Simulation summary

| crystal | space group | method | ΔH<sub>f</sub> [eV per atom] | measured |
|---|---|---|---|---|
| RbSr10PbSb9 | Iba2 | r²SCAN+rVV10 | -1.13 | - |
| rutile O<sub>2</sub>Os | - | r2SCAN | -1.05 | formation enthalpy -295.8 kJ/mol (298.15 K, solid-electrolyte emf with DSC heat capacity) |
| MgSi2C2 | P-6m2 | r2SCAN | -0.07 | - |
| H<sub>2</sub>PdRb<sub>6</sub> | C2/m | r²SCAN+rVV10 | -0.11 | - |
| BiCaO<sub>6</sub>Sb | P312 | r2SCAN | -1.76 | - |
| F<sub>2</sub>O<sub>23</sub>Si<sub>10</sub>Zn<sub>4</sub> | P2<sub>1</sub>2<sub>1</sub>2 | r2SCAN | -2.75 | - |
| AgSbSe<sub>3</sub>Sn | P3m1 | r²SCAN+rVV10 | -0.28 | - |
| V6GeSi | Pm-3 | r2SCAN | -0.45 | - |
| Sc2CO | Fd-3m | HSE06 | -2.02 | - |
| ORhY<sub>3</sub> | Pnma | r2SCAN | -1.67 | - |
| CaS<sub>4</sub>Sn<sub>2</sub> | Cmmm | r²SCAN+rVV10 | -0.89 | - |
| Ca<sub>2</sub>CrO<sub>6</sub>Ru | P2<sub>1</sub>/c | r²SCAN+U | -2.48 | - |
| Ca<sub>6</sub>Li<sub>2</sub>O<sub>11</sub>Sc<sub>4</sub> | P-3m1 | r2SCAN | -3.01 | - |
| CuFeSe<sub>2</sub> | P-4m2 | HSEsol | -0.42 | - |
| NiO<sub>2</sub> | C2/m | r²SCAN+U+rVV10 | -0.62 | - |
| O<sub>6</sub>TaTiY | P-3 | r²SCANh | -3.48 | - |